Simulation summary

crystal & space group & functional & result & observed \\
\hline
NbSeCl & R3m & DFT-PBE & E$_{form}$ -1.12 eV atom⁻¹ & - \\
Na$_3$AlP$_2$ & Ibam & HSEsol & V/N 22.0 Å³/atom & volume = 22.63 Å³/atom (diffraction) \\
CsRu(PO4)2 & C2/m & DFT-r2SCAN & lowest energy among non-FM spin configurations, referenced to FM -69 meV per magnetic atom & - \\
iron orthoniobate & I4$_1$md & r2SCAN+rVV10 & max. AM spin splitting 0.81 eV; average altermagnetic spin splitting 0.164 eV; stabilization energy of the best altermagnetic state over the best non-altermagnetic state 41.8 meV per magnetic atom & - \\
Ba3NiC2(CN)2 & P21/m & DFT-PBE & ρ$_{calc}$ 4.20 g/cc; decomposition energy (negative if stable) -37 meV per atom; cohesive energy 5.64 eV atom⁻¹ & - \\
tetragonal yttrium niobate & - & DFT-HSE06 & calculated band gap 5.46 eV & YNbO4 (monoclinic fergusonite, C2/c): band gap = 4.55 eV (powder, UV-vis diffuse reflectance) \\
Ni$_2$PSe & P$\bar{6}$m2 & DFT-PBE & bulk modulus 134 GPa & - \\
CsGaSe2-mC16 & C2/c & r2SCAN+rVV10 & ρ$_{calc}$ 4.50 g/cc; decomposition energy (negative if stable) 24 meV per atom; cohesive energy 3.46 eV atom⁻¹ & - \\
monoclinic Gd2O3 & C2/m & DFT-r2SCAN & ρ$_{calc}$ 8.32 g/cc; cohesive energy 7.01 eV atom⁻¹ & density = 8.22 g/cm³ (monoclinic) \\
CrB-type SrSi & Cmcm & DFT-r2SCAN & ρ$_{calc}$ 3.47 g/cc; decomposition energy (negative if stable) -50 meV per atom; cohesive energy 3.78 eV atom⁻¹; DOS at the Fermi level 0.28 per eV per atom & density = 3.47 g/cm³ (CrB type (CaSi isotype), single crystal, X-ray density) \\
sodium orthogermanate & P$\bar{4}$2$_1$c & DFT-r2SCAN & ρ$_{calc}$ 3.30 g/cc; decomposition energy (negative if stable) 42 meV per atom; cohesive energy 4.00 eV atom⁻¹ & - \\
Zr$_3$Ir & I$\bar{4}$2m & DFT-r2SCAN & E$_{form}$ -0.57 eV atom⁻¹ & - \\